{"formula": "dinickel silicide", "sg": "I4/mmm", "expt.": "Ni2Si (orthorhombic, Pnma): resistivity = 25 μΩ cm (approximate)", "xc": "PBEsol", "ab-plane electron-phonon resistivity at 300 K [μΩ-cm]": 6.429, "phonon resistivity ρ_ph parallel to c at T = 300 K [μΩ-cm]": 3.681, "electron-phonon coupling constant λ": 0.193, "electronic mean free path ℓ at 300 K [nm]": 20.20}
{"formula": "TiRuCN", "sg": "P3m1", "xc": "r2SCAN", "ab-plane ρ × λ [10⁻¹⁶ Ω m²]": 9.363, "ρλ along the c-axis [10⁻¹⁶ Ω m²]": 87.97}
{"formula": "BaNi2P2", "sg": "I4/mmm", "expt.": "band gap = 0 eV (a metal, no gap)", "xc": "LDA", "calculated energy gap [eV]": 0.00}
{"formula": "B20 ruthenium monosilicide", "xc": "PET-OMAD-S (machine-learned potential)", "speed of sound (longitudinal, polycrystalline) [km s⁻¹]": 6.240, "aggregate shear-wave velocity V_S [km s⁻¹]": 3.301, "Debye temperature from elastic constants [K]": 468.6}